DFT results

Task: estimate the PET-OMAD-S (machine-learned potential) result for NaNbO3 in R3c.
Answer: average lattice thermal conductivity at 300 K 3.168 W/m-K, κ_lat ⊥ c at 300 K 2.988 W/m-K, lattice thermal conductivity parallel to c (300 K) 3.528 W/m-K and directionally averaged lattice thermal conductivity at 300 K without isotope scattering 3.169 W/m-K

Task: estimate the PET-MAD-S 1.6 (machine-learned potential) result for wolframite-type scandium tantalate.
Answer: average lattice thermal conductivity at 300 K 8.421 W/m-K and directionally averaged lattice thermal conductivity at 300 K without isotope scattering 8.425 W/m-K

Q: What does PET-MAD-S 1.6 (machine-learned potential) give for tetragonal ordered Mg0.8Zn0.2O in I4/m, No. 87 (+1% (100) biaxial strain)?
A: The average lattice thermal conductivity at 300 K is 13.50 W/m-K, the κ_lat ⊥ c at 300 K is 12.89 W/m-K, the lattice thermal conductivity parallel to c (300 K) is 14.70 W/m-K and the directionally averaged lattice thermal conductivity at 300 K without isotope scattering is 13.84 W/m-K.

Q: What does r2SCAN give for CaTe in F-43m?
A: The average lattice thermal conductivity at 300 K is 3.846 W/m-K and the directionally averaged lattice thermal conductivity at 300 K without isotope scattering is 3.916 W/m-K.

Task: estimate the r2SCAN result for rhombohedral BeS3SeZn3 in R3m, No. 160 (remark: doubtful).
Answer: average lattice thermal conductivity at 300 K 16.13 W/m-K, κ_lat ⊥ c at 300 K 15.77 W/m-K and directionally averaged lattice thermal conductivity at 300 K without isotope scattering 17.07 W/m-K

Task: estimate the r2SCAN result for rhombohedral ordered Mg0.5Zn0.5S in R3m, No. 160.
Answer: average lattice thermal conductivity at 300 K 15.96 W/m-K, κ_lat ⊥ c at 300 K 17.11 W/m-K, lattice thermal conductivity parallel to c (300 K) 13.65 W/m-K and directionally averaged lattice thermal conductivity at 300 K without isotope scattering 16.69 W/m-K

Q: What does PET-OMAD-S (machine-learned potential) give for chalcopyrite ZnSnP2 in I-42d?
A: The average lattice thermal conductivity at 300 K is 36.50 W/m-K, the κ_lat ⊥ c at 300 K is 36.17 W/m-K, the lattice thermal conductivity parallel to c (300 K) is 37.14 W/m-K and the directionally averaged lattice thermal conductivity at 300 K without isotope scattering is 41.92 W/m-K.
In experiments on it, the thermal conductivity is 4.2 W/(m K) (polycrystal, 300 K, flash thermal diffusivity).

Task: estimate the r2SCAN result for hexagonal quicklime in P6_3/mmc, No. 194.
Answer: average lattice thermal conductivity at 300 K 18.37 W/m-K, κ_lat ⊥ c at 300 K 17.88 W/m-K, lattice thermal conductivity parallel to c (300 K) 19.36 W/m-K and directionally averaged lattice thermal conductivity at 300 K without isotope scattering 18.94 W/m-K
Measurements on CaO (Fm-3m) find a thermal conductivity of 14 W/(m K) (ceramic, pore-free) and a thermal conductivity of 30 W/(m K) (300 K).

Q: What does PET-OMAD-S (machine-learned potential) give for monoclinic C3Cd2MgN6 in C2/m, No. 12?
A: The average lattice thermal conductivity at 300 K is 4.671 W/m-K and the directionally averaged lattice thermal conductivity at 300 K without isotope scattering is 4.699 W/m-K.

Q: What does r2SCAN give for zinc-blende InP in F-43m?
A: The average lattice thermal conductivity at 300 K is 77.65 W/m-K and the directionally averaged lattice thermal conductivity at 300 K without isotope scattering is 78.51 W/m-K.
When it is measured, the thermal conductivity is 70 W/(m K) (cubic).

Task: estimate the PET-OMAD-S (machine-learned potential) result for trigonal MgS3Zn2 in P3m1, No. 156 (at 1 GPa).
Answer: average lattice thermal conductivity at 300 K 17.48 W/m-K, κ_lat ⊥ c at 300 K 19.22 W/m-K, lattice thermal conductivity parallel to c (300 K) 14.00 W/m-K and directionally averaged lattice thermal conductivity at 300 K without isotope scattering 18.28 W/m-K

Task: estimate the PET-MAD-S 1.6 (machine-learned potential) result for calcite-type gallium borate in R-3c, No. 167 (-0.8% uniaxial strain parallel to [0001]).
Answer: average lattice thermal conductivity at 300 K 16.83 W/m-K, κ_lat ⊥ c at 300 K 16.08 W/m-K, lattice thermal conductivity parallel to c (300 K) 18.31 W/m-K and directionally averaged lattice thermal conductivity at 300 K without isotope scattering 17.16 W/m-K

Task: estimate the PBEsol result for trigonal CdHg3Se8Zn4 in P3m1, No. 156 (remark: doubtful).
Answer: average lattice thermal conductivity at 300 K 1.160 W/m-K, κ_lat ⊥ c at 300 K 1.451 W/m-K, lattice thermal conductivity parallel to c (300 K) 0.577 W/m-K and directionally averaged lattice thermal conductivity at 300 K without isotope scattering 1.180 W/m-K

Task: estimate the PBEsol result for ringwoodite (magnesium orthosilicate).
Answer: average lattice thermal conductivity at 300 K 32.28 W/m-K and directionally averaged lattice thermal conductivity at 300 K without isotope scattering 33.24 W/m-K
As measured, Mg2SiO4 (forsterite, Pnma) has a thermal conductivity of 4.8 W/(m K) (298 K, average of literature measurements, mostly 20-35 C).

Task: estimate the r2SCAN result for MgZnO2 in I41/amd (at 2.5 GPa).
Answer: average lattice thermal conductivity at 300 K 18.64 W/m-K, κ_lat ⊥ c at 300 K 19.28 W/m-K, lattice thermal conductivity parallel to c (300 K) 17.36 W/m-K and directionally averaged lattice thermal conductivity at 300 K without isotope scattering 18.94 W/m-K

Q: What does PET-OMat-S (machine-learned potential) give for diamond-cubic Ge in Fd-3m?
A: The average lattice thermal conductivity at 300 K is 48.75 W/m-K and the directionally averaged lattice thermal conductivity at 300 K without isotope scattering is 54.33 W/m-K.
As measured, it has a thermal conductivity of 0.58 W/(cm K) (300 K, intrinsic).

Q: What does r2SCAN give for rhombohedral ordered In0.5Al0.5N in R-3m, No. 166 (+1.2% (0001) biaxial strain) (remark: doubtful)?
A: The average lattice thermal conductivity at 300 K is 10.52 W/m-K, the κ_lat ⊥ c at 300 K is 9.761 W/m-K, the lattice thermal conductivity parallel to c (300 K) is 12.04 W/m-K and the directionally averaged lattice thermal conductivity at 300 K without isotope scattering is 10.53 W/m-K.

Q: What does PET-OMat-S (machine-learned potential) give for 2H-YCuO2 in P63/mmc?
A: The average lattice thermal conductivity at 300 K is 18.22 W/m-K, the κ_lat ⊥ c at 300 K is 15.29 W/m-K, the lattice thermal conductivity parallel to c (300 K) is 24.09 W/m-K and the directionally averaged lattice thermal conductivity at 300 K without isotope scattering is 18.35 W/m-K.

Q: What does PET-MAD-S 1.6 (machine-learned potential) give for rutile-type zirconium dioxide in P4_2/mnm, No. 136?
A: The average lattice thermal conductivity at 300 K is 17.35 W/m-K, the κ_lat ⊥ c at 300 K is 15.24 W/m-K, the lattice thermal conductivity parallel to c (300 K) is 21.57 W/m-K and the directionally averaged lattice thermal conductivity at 300 K without isotope scattering is 17.60 W/m-K.
In experiments on ZrO2 (fluorite, Fm-3m), the thermal conductivity is 2.1 W/(m K). In experiments on ZrO2 (phase not stated), the thermal conductivity is 0.0195 W/(cm K) (ceramic, 298 K) and the thermal conductivity is 2.1 W/(m K) (ceramic, 298 K).

Q: What does PET-OMat-S+D3(BJ) (machine-learned potential) give for tetragonal BrILa2O2 in P4mm, No. 99?
A: The average lattice thermal conductivity at 300 K is 4.002 W/m-K, the κ_lat ⊥ c at 300 K is 5.515 W/m-K, the lattice thermal conductivity parallel to c (300 K) is 0.977 W/m-K and the directionally averaged lattice thermal conductivity at 300 K without isotope scattering is 4.016 W/m-K.

Task: estimate the PET-MAD-S 1.6 (machine-learned potential) result for orthorhombic AlCuSSe in I2_12_12_1, No. 24.
Answer: average lattice thermal conductivity at 300 K 4.613 W/m-K and directionally averaged lattice thermal conductivity at 300 K without isotope scattering 4.645 W/m-K

Task: estimate the PBEsol result for tetragonal GeSi3Sn2 in I-4m2, No. 119 (remark: doubtful: two programs disagree under PBEsol).
Answer: average lattice thermal conductivity at 300 K 42.54 W/m-K, κ_lat ⊥ c at 300 K 46.49 W/m-K and directionally averaged lattice thermal conductivity at 300 K without isotope scattering 51.73 W/m-K

Task: estimate the PET-OMAD-S (machine-learned potential) result for rhombohedral AlCdSbTe in R3m, No. 160.
Answer: average lattice thermal conductivity at 300 K 7.459 W/m-K, κ_lat ⊥ c at 300 K 7.957 W/m-K, lattice thermal conductivity parallel to c (300 K) 6.463 W/m-K and directionally averaged lattice thermal conductivity at 300 K without isotope scattering 7.601 W/m-K

Q: What does r2SCAN give for cubic BaCl2 in Fm-3m?
A: The average lattice thermal conductivity at 300 K is 3.246 W/m-K and the directionally averaged lattice thermal conductivity at 300 K without isotope scattering is 3.282 W/m-K.